{"compound": "SrNiRuSi₂", "space_group": "F222", "method": "PBEsol", "density of states within about 0.4 eV of the Fermi energy [states/eV per atom]": 0.443, "highest phonon frequency at q = 0 for the cell used in the calculation [cm^-1]": 409.7}
{"compound": "BaPdAs₂", "space_group": "Cmcm", "method": "r2SCAN", "unit-cell parameter a [Å]": 4.711, "lattice parameter b [Å]": 17.33, "cell parameter along the c axis [Å]": 4.629, "ρ [g/cm3]": 6.917, "mean nearest-neighbour (NN) spacing [Å]": 2.780, "measured": "a = 4.678, b = 17.33, c = 4.574 Å (X-ray diffraction, on the paper's own axes)"}
{"compound": "CaCuTeF", "space_group": "P4/nmm", "system": "+1.5% biaxial strain in the (001) plane, other dimensions held", "method": "HSE06", "lowest Γ-point phonon frequency excluding acoustic modes (imaginary reported as negative) [cm^-1]": 45.85}
{"compound": "MgLaNiSi₂", "space_group": "I-4m2", "system": "keeping the MgLaPdSi₂ lattice", "method": "LDA", "density of states within about 0.2 eV of the Fermi energy [states/eV per atom]": 0.293}
{"compound": "HfTi2Zn3", "space_group": "P-3m1", "method": "HSE06", "calculated VBM–CBM gap [eV]": 0.00}
{"compound": "IBrCl₂", "space_group": "P-1", "system": "external pressure of 4 GPa", "method": "rVV10", "remark": "without LO-TO splitting", "maximum zone-center phonon frequency (no LO-TO splitting) [cm^-1]": 294}
{"compound": "CsNa₂ScP₂O₈", "space_group": "P-3m1", "method": "SevenNet-l3i5 (machine-learned potential)", "remark": "without LO-TO splitting", "maximum zone-center phonon frequency (no LO-TO splitting) [cm^-1]": 1116}
{"compound": "Ta₅Pd", "space_group": "P4/mmm", "method": "r2SCAN", "density of states within about 0.2 eV of the Fermi energy [states/eV per atom]": 0.922, "unscreened plasma energy averaged over polarisation directions [eV]": 5.457, "in-plane Drude plasma frequency [eV]": 6.019, "ωp ∥ c [eV]": 4.109, "mean ρ0 × λ over crystal directions [10⁻¹⁶ Ω m²]": 8.827, "basal-plane resistivity scaling figure of merit (ρ0λ) [10⁻¹⁶ Ω m²]": 7.316}
{"compound": "4H-Ag", "space_group": "P63/mmc", "method": "LDA", "remark": "without LO-TO splitting", "maximum zone-center phonon frequency (no LO-TO splitting) [cm^-1]": 212}
{"compound": "KP₃", "space_group": "I4/mcm", "system": "keeping the RbP₃ lattice", "method": "PBEsol", "remark": "without LO-TO splitting", "maximum zone-center phonon frequency (no LO-TO splitting) [cm^-1]": 776}
{"compound": "B-V₂O₅", "space_group": "C2/c", "system": "under biaxial strain of +4.5% in the (010) plane", "method": "HLE16", "mean electronic dielectric constant ε∞": 8.174, "directionally averaged long-wavelength refractive index": 2.859, "measured": "unstrained V2O5 (Pmmn): electronic permittivity 4, refractive index 2.42"}
{"compound": "CdZn3Te4", "space_group": "P-4m2", "method": "r2SCAN", "unit-cell parameter a [Å]": 4.390, "cell parameter along the c axis [Å]": 12.51, "ρ [g/cm3]": 5.639, "mean nearest-neighbour (NN) spacing [Å]": 2.676}
{"compound": "BaAgGa₃", "space_group": "I4mm", "method": "r2SCAN", "heat of formation [eV per atom]": -0.40}
{"compound": "SrMg₂La", "space_group": "P4/mmm", "method": "HSEsol", "calculated VBM–CBM gap [eV]": 0.00}
{"compound": "Cs2NaGaBr6", "space_group": "Fm-3m", "system": "on the lattice of Cs2NaInBr6", "method": "PBEsol", "mean electronic dielectric constant ε∞": 3.440, "directionally averaged long-wavelength refractive index": 1.855, "double refraction (ne − no)": 0.000, "lowest Γ-point phonon frequency excluding acoustic modes (imaginary reported as negative) [cm^-1]": 12.96}
{"compound": "Zn₃SeTe₂", "space_group": "Pmm2", "method": "r2SCAN", "atomic volume [Å³/atom]": 26.5}
{"compound": "KO₂Cl", "space_group": "Cmcm", "method": "r2SCAN+D4", "lowest Γ-point phonon frequency excluding acoustic modes (imaginary reported as negative) [cm^-1]": -30.85, "mean electronic dielectric constant ε∞": 2.529, "directionally averaged long-wavelength refractive index": 1.590}
{"compound": "Mn₄HgSeTe₄", "space_group": "I-4", "method": "PBEsol+SOC", "remark": "not the ground state", "density of states within about 0.2 eV of the Fermi energy [states/eV per atom]": 0.246, "largest on-site spin moment [μB]": 4.326, "maximum absolute site-resolved orbital moment m_orb [μB]": 0.021}
{"compound": "LuPd₂Sn", "space_group": "Fm-3m", "system": "+0.75% [001]/[110] shear strain", "method": "PBEsol", "electron-phonon resistivity at 300 K [μΩ cm]": 42.6, "measured": "unstrained LuPd2Sn (Fm-3m): resistivity 64.4 μΩ cm (polycrystal, 300 K, ac van der Pauw four-probe)"}
{"compound": "TaNb₃Ga₂B₂", "space_group": "Cm", "method": "PBEsol", "speed of sound (longitudinal, polycrystalline) [km s⁻¹]": 5.979, "S-wave velocity of the polycrystalline material [km s⁻¹]": 3.463, "θD^el [K]": 466.1}
{"compound": "Au2Si", "space_group": "Cmcm", "method": "HSE06", "calculated VBM–CBM gap [eV]": 0.00}
{"compound": "LaHfNi₂", "space_group": "Amm2", "method": "optB86b-vdW", "density of states within about 0.2 eV of the Fermi energy [states/eV per atom]": 0.804, "⟨vF⟩ [10⁵ m/s]": 3.364}
{"compound": "BaCuSn2", "space_group": "R-3m", "method": "GAM", "remark": "without LO-TO splitting", "maximum zone-center phonon frequency (no LO-TO splitting) [cm^-1]": 149}
{"compound": "FeSi₂", "space_group": "P4/mmm", "system": "+2% strain along [001], no Poisson relaxation", "method": "vdW-DF3-opt1", "density of states within about 0.2 eV of the Fermi energy [states/eV per atom]": 0.418, "⟨vF⟩ [10⁵ m/s]": 2.437, "energy difference ΔE with respect to the unstrained lattice [meV atom⁻¹]": 6.846, "uniaxial stress (tension positive) [GPa]": 8.745}
{"compound": "CdHg₅Te₆", "space_group": "P3m1", "system": "+1.6% axial strain in the [0001] direction", "method": "Stillinger-Weber (force field)", "energy difference ΔE with respect to the unstrained lattice [meV atom⁻¹]": 1.300, "uniaxial stress (tension positive) [GPa]": 0.779}
{"compound": "ZnWS₄", "space_group": "P2/c", "method": "rVV10", "heat of formation [eV per atom]": -0.53}
{"compound": "AlInS₂Se", "space_group": "Cc", "method": "PBEsol", "heat of formation [eV per atom]": -0.75}
{"compound": "VP4", "space_group": "C2/c", "method": "rMS-RPBEl", "calculated VBM–CBM gap [eV]": 0.00}
{"compound": "CsK₂Na₂H₅", "space_group": "C2/m", "method": "PBEsol", "hole conductivity effective mass (directional harmonic mean) [m_e]": 1.393, "shear modulus (VRH average) [GPa]": 7.66, "E_Hill [GPa]": 18.91, "highest phonon frequency at q = 0 for the cell used in the calculation [cm^-1]": 777.1, "formation energy referenced to the C2/m phases of CsK₄H₅ and CsNa₄H₅ [meV atom⁻¹]": 22.64, "VRH Poisson's ratio": 0.234}
{"compound": "orthorhombic WP₂", "method": "MACE-MPA-0 (machine-learned potential)", "atomic volume [Å³/atom]": 14.6, "measured": "volume 14.64 Å³/atom (diffraction)"}
{"compound": "Hf2Cu3Ga", "space_group": "R-3m", "method": "PBEsol", "S-wave velocity of the polycrystalline material [km s⁻¹]": 2.429, "θD^el [K]": 328.9}
{"compound": "HfZr₃Nb₂N₆", "space_group": "P-6m2", "method": "HSE06", "lowest Γ-point phonon frequency excluding acoustic modes (imaginary reported as negative) [cm^-1]": 68.33}